{"formula": "BaSr2Zn3O6", "sg": "C2", "xc": "hybrid DFT (HSE06)", "calculated electronic band gap [eV]": 3.84}
{"formula": "TiTaCu2", "sg": "P-6m2", "xc": "hybrid DFT (HSE06)", "calculated electronic band gap [eV]": 0.00}
{"formula": "K3In2Br5", "sg": "I4/mmm", "case": "under +3.38% shear between [110] and [001]", "xc": "DFT-PBEsol", "calculated electronic band gap [eV]": 1.55}
{"formula": "B2 barium monotelluride", "case": "under an applied pressure of 3 GPa", "xc": "r²SCANh", "calculated electronic band gap [eV]": 1.47}
{"formula": "RbKMgGeO4", "sg": "I-4", "xc": "optPBE-vdW", "calculated electronic band gap [eV]": 3.45}
{"formula": "CdGaAsSe", "sg": "R3m", "xc": "evGW0@r²SCAN", "calculated electronic band gap [eV]": 1.23}
{"formula": "W3Ta8Mo", "sg": "Immm", "case": "under an applied pressure of 4 GPa", "xc": "DFT (LDA)", "calculated electronic band gap [eV]": 0.00}
{"formula": "Ba6MgZnO8", "sg": "R32", "xc": "hybrid DFT (HSE06)", "calculated electronic band gap [eV]": 3.46}
{"formula": "half-Heusler NbIrGe", "case": "uniaxially strained by -3% along [111]", "xc": "AM05+SOC", "calculated electronic band gap [eV]": 0.51}
{"formula": "SrZn2PbTeSe3", "sg": "Pm", "xc": "r²SCAN+rVV10", "calculated electronic band gap [eV]": 1.49}
{"formula": "CaLuSe2", "sg": "R-3m", "xc": "HSE12s+SOC", "calculated electronic band gap [eV]": 0.00}
{"formula": "Cd2Be4SOTe4", "sg": "C2", "xc": "M05-2X", "calculated electronic band gap [eV]": 3.80}
{"formula": "NiAs-type SnCu", "case": "under +4.5% shear between [0001] and [11-20]", "xc": "hybrid DFT (HSE06)", "calculated electronic band gap [eV]": 0.00}
{"formula": "Al2Tl2OSe3", "sg": "P3m1", "xc": "hybrid DFT (HSE06)", "calculated electronic band gap [eV]": 0.57}
{"formula": "HfZrTiTe6", "sg": "P312", "xc": "OFR2", "calculated electronic band gap [eV]": 0.00}
{"formula": "Sc3Rh2Zn", "sg": "P4/mmm", "xc": "PBEsol+DMFT", "calculated electronic band gap [eV]": 0.00}
{"formula": "Si3C", "sg": "P3m1", "case": "under an applied pressure of 3 GPa", "xc": "DFT-PBEsol", "calculated electronic band gap [eV]": 0.00}
{"formula": "Fe2AlSi", "sg": "P4/mmm", "case": "(100) biaxial strain, ε = -1.2%", "xc": "DFT-PBEsol", "calculated electronic band gap [eV]": 0.00}
{"formula": "Hf3Zn2Sn", "sg": "P4/mmm", "xc": "LAK", "calculated electronic band gap [eV]": 0.00}
{"formula": "Cd4SnSe5", "sg": "I4/mmm", "case": "uniaxially strained by +2% along [110]", "xc": "HISS", "calculated electronic band gap [eV]": 0.00}
{"formula": "Fr2MgZnI6", "sg": "P-3m1", "xc": "DD-r²SCANH", "calculated electronic band gap [eV]": 4.27}
{"formula": "Ga2Al4Sb3As3", "sg": "Pmm2", "xc": "hybrid DFT (HSE06)", "calculated electronic band gap [eV]": 1.26}
{"formula": "GaIn4P2As3", "sg": "Imm2", "case": "+3% (001) biaxial strain, out-of-plane dimension fixed", "xc": "hybrid DFT (HSE06)", "calculated electronic band gap [eV]": 0.45}
{"formula": "PdNi2Ga", "sg": "P4/mmm", "case": "+1.6% biaxial strain in the (110) plane", "xc": "WC", "calculated electronic band gap [eV]": 0.00}
{"formula": "Zr5VC6", "sg": "P-3m1", "xc": "r²SCAN-L", "calculated electronic band gap [eV]": 0.00}
{"formula": "Mn2Fe4Al3In3", "sg": "I4/mmm", "xc": "DFT-PBEsol", "calculated electronic band gap [eV]": 0.00}
{"formula": "monoclinic nickel diphosphide", "case": "(010) biaxial strain, ε = -1.5%", "xc": "PBEsol+DMFT", "calculated electronic band gap [eV]": 0.43, "lab value": "unstrained NiP2 (C2/c): band gap 0.73 eV (optical absorption edge at room temperature)"}
{"formula": "TiCu3S4", "sg": "P-43m", "xc": "DFT (LDA)", "calculated electronic band gap [eV]": 0.00}
{"formula": "KNaAg2C4N4", "sg": "P2/m", "case": "at 2 GPa", "xc": "hybrid DFT (HSE06)", "calculated electronic band gap [eV]": 4.17}
{"formula": "Sc3In3AlN7", "sg": "R3m", "xc": "DFT (r2SCAN)", "calculated electronic band gap [eV]": 1.08}
{"formula": "Heusler MnRh2Ge", "sg": "Fm-3m", "xc": "DFT (r2SCAN)", "calculated electronic band gap [eV]": 0.00}
{"formula": "Rb2I2BrCl", "sg": "P-1", "case": "m/n superlattice, m = 2, n = 2", "xc": "hybrid DFT (HSE06)", "calculated electronic band gap [eV]": 2.88}